Computed values

Calculations on AgZn$_{4}$ [C2/m] with r2SCAN yield a computed energy gap of 0.00 eV.
With TM, we obtain for V$_{5}$RuFe$_{4}$ [P4/mmm] a computed energy gap of 0.00 eV.
With r2SCAN, we obtain for the (1 0 0) facet of La$_{4}$Ag$_{3}$Sn [I4/mmm] (d$_{slab}$ = 10.8 Å) a computed energy gap of 0.00 eV.
Calculations on the (11$\bar{2}$0) facet of In$_{2}$Al$_{3}$P$_{4}$Sb [R3m] (d$_{slab}$ = 4.1 Å) with LDA yield a computed energy gap of 1.92 eV.
With r2SCAN, we obtain for a film, in (100) orientation, of TaCoNi$_{2}$ (~7 Å thick, outermost Co replaced by Ru) a computed energy gap of 0.00 eV.
With PBEsol, we obtain for the (0 1 0) facet of GdF$_{3}$ [Pnma] (d$_{slab}$ = 3.5 Å) a computed energy gap of 4.37 eV. Experiment gives GdF3 (Pnma) a band gap of 11.0 eV (film).
Calculations on Y$_{6}$AsSe$_{5}$ [C2/m] with PBEsol yield a computed energy gap of 0.00 eV.
With LDA, we obtain for the (100) surface of Mo2RuNi [I4/mmm] (7.6 Å film) a computed energy gap of 0.00 eV.
With HSE06, we obtain for YMn3Ga4O12 [Im-3] (remark: not the ground state) a computed energy gap of 4.57 eV.
Calculations on the (1 0 0) facet of BaMgO$_{2}$ [P4/nmm] (d$_{slab}$ = 11.8 Å) with OFR2 yield a computed energy gap of 2.90 eV.
Calculations on the (1 0 0) facet of perovskite SrIrO$_{3}$ [Pnma] (d$_{slab}$ = 8.4 Å) with PBEsol yield a computed energy gap of 0.00 eV. As measured, bulk SrIrO3 (Pnma) has a band gap of 0 eV (a metal, no gap).
With HSE06, we obtain for a film, in (111) orientation, of TaH$_{2}$ (~10 Å thick, outermost H replaced by N) a computed energy gap of 0.00 eV.
With PBEsol+DMFT, we obtain for MnFeS$_{3}$ [P2$_{1}$/m] a computed energy gap of 0.00 eV.
Calculations on the (1 1 0) facet of Pd$_{2}$AuSn$_{4}$ [C2/m] (d$_{slab}$ = 11.2 Å) with vdW-DF-cx yield a computed energy gap of 0.00 eV.
With HSEsol, we obtain for the (1 0 0) facet of SiGe [Pnnm] (H-terminated 11.1 Å slab) a computed energy gap of 1.76 eV. In experiments on Si0.5Ge0.5 (alloy, amorphous), the optical gap is 1.45 eV (film, hydrogenated a-Si,Ge:H, about 50 at.% Ge, glow discharge, Tauc plot).
Calculations on the (0 1 0) facet of Sc$_{4}$BBrCl$_{4}$ [C2/m] (d$_{slab}$ = 7.1 Å) with PBEsol yield a computed energy gap of 0.00 eV.
With BEEF-vdW, we obtain for Sc$_{2}$Ni$_{4}$Pt$_{4}$ZnAu [Pmm2] a computed energy gap of 0.00 eV.
Calculations on the (001) surface of Au8InSn2 [C2/m] (19.3 Å film) with HSE06 yield a computed energy gap of 0.00 eV.
Calculations on RhCo$_{3}$Ni$_{2}$ [Pm] with HSE06 yield a computed energy gap of 0.00 eV.
With r2SCAN, we obtain for the (010) surface of Ge3SSeTe [Cm] (4.0 Å film) a computed energy gap of 1.18 eV.
Calculations on a film, in (110) orientation, of Ir$_{2}$ZnAl (~13 Å thick, outermost Ir replaced by Sc) with HISS yield a computed energy gap of 0.00 eV.
With r2SCAN+D3(BJ)-ATM, we obtain for HfTiMo$_{2}$N$_{2}$ [Imma] a computed energy gap of 0.00 eV.
Calculations on the (110) surface of Pd3CuZn [Cmcm] (7.9 Å film) with PBEsol+DMFT yield a computed energy gap of 0.00 eV.
Calculations on CaZnSbH [R-3m] with HSE06 yield a computed energy gap of 1.17 eV.